BaZnOS (space group P3m1, no. 156) was studied in DFT (LDA), where its calculated electronic band gap equals 2.0 eV. Experiment gives BaZnOS (Cmcm) an optical gap of 3.9 eV (give or take 0.3, at an unstated temperature, by diffuse-reflectance spectroscopy).
Within r2SCAN+D4, Cu2Al3 (space group P-3m1, no. 164) is found to have a calculated electronic band gap of 0.0 eV.
SrTlO2Br (010) (space group P2_1/m, no. 11) (film 8.7 angstroms in thickness) was studied in DFT-r2SCAN, where its calculated electronic band gap equals 2.5 eV.
Within WC, La2Rh5B4 (space group Fmmm, no. 69) is found to have a calculated electronic band gap of 0.0 eV.
Cd2HgS2Te (space group Imm2, no. 44) was studied in DFT-HSE06, where its calculated electronic band gap equals 0.9 eV.
ScInZnSe3 (110) (space group Cmcm, no. 63) (film 11.2 angstroms in thickness) was studied in optPBE-vdW, where its calculated electronic band gap equals 1.7 eV.
Within DFT-HSE06, TiTa8 (space group I4/mmm, no. 139) is found to have a calculated electronic band gap of 0.0 eV.
Within DFT-r2SCAN, RbK7H2Cl2Br4 (space group Cm) is found to have a calculated electronic band gap of 4.3 eV.
Au3In2Sn (space group P21/m) was studied in MS-B86bl, where its calculated electronic band gap equals 0.0 eV.
Within DFT (LDA), CsO3Cl (11-20) (space group R3m, no. 160) (film 6.3 angstroms in thickness) is found to have a calculated electronic band gap of 5.3 eV.
Within r2SCAN+D3(BJ)-ATM, CaMgLa2 (110) (space group P4/mmm, no. 123) (film 11.3 angstroms in thickness) is found to have a calculated electronic band gap of 0.0 eV.
The (010) surface of Hf2N (space group Pnnm) (8.2 Å film) was studied in DFT-HSE06, where its calculated electronic band gap equals 0.0 eV.